Compound, Symmetry, System, Theory, Result, measured
monoclinic AlZnSiN3, "P21, No. 4", (100) slab, r2SCAN meta-GGA, surface energy σ 2.11 J/m^2, -
tetragonal ordered Ge0.75Si0.25S2, "P-4, No. 81", -, optB86b-vdW, net magnetic moment μ 0.00 Bohr magnetons per atom, -
Cs28HgZn7P14, R-3, -, HSE06 hybrid DFT, calculated SOC-corrected band gap 1.51 eV; mass per unit volume 3.70 g cm⁻³; E_compound − E_competing phases 28 meV per atom, -
hexagonal ZnPCl, "P63/mmc, No. 194", (10-10) slab, r2SCAN meta-GGA, surface energy σ 0.13 J/m^2, -
trigonal strontium disilicide, "P-3m1, No. 164", spin-orbit: if heavy, isotropic Eliashberg theory in r2SCAN, superconducting transition temperature from isotropic Eliashberg theory 0.0 K, SrSi2 (I41/amd): superconducting temperature = 3.1 K
trigonal MoGeSi, "P3212, No. 153", -, r2SCAN meta-GGA, bulk modulus B_0 198 GPa, -
orthorhombic CsSbTeO6, "Imma, No. 74", -, r2SCAN meta-GGA, net magnetic moment μ 0.00 Bohr magnetons per atom, -
rhombohedral Fe2BiGdO6, "R3, No. 146", -, r2SCAN meta-GGA, maximum local moment m_max 6.87 Bohr magnetons; net magnetization 0.68 T; FM stabilisation energy against the most favourable competing order -196 meV per magnetic atom, -
monoclinic Pt2Fe2O7, "C2/c, No. 15", "double counting: following, bands: pbesol, kelvin: 600, wavelength: 633", PBEsol+DMFT at 600 K with no U on the anions, "paramagnetic band gap in the DMFT optical calculation 0.5 eV; DMFT reflectance at 633 nm 32 %; absorption coefficient at a wavelength of 633 nm from dynamical mean-field theory 26.1 per μm; photon energy at α = 5 × 10⁴ cm⁻¹ for an insulator in DMFT 0.8 eV; α_sol (200 nm film, DMFT) 90 %", -
rhombohedral FeCoAg2O4, "R-3m, No. 166", "gap: HSE06, wavelength: 193, thickness: 500", r2SCAN+U with independent particles and HSE06's gap, linear absorption coefficient at a wavelength of 193 nm 127.71 per μm; theoretical maximum solar cell efficiency for a film 500 nm thick 7.0 %; ε_∞ (IPA) 6.80, -
SrRu2H6, Fd-3m, -, HSE06 hybrid DFT, ΔH_f -0.40 eV atom⁻¹, -
orthorhombic TaTiKO5, "Pnma, No. 62", "temperature: 300, bands: hse06, carriers: holes, doping: 19", "strained cells' levels (r2SCAN, without spin-orbit coupling)", deformation potential E_def of the valence band 1.6 eV, -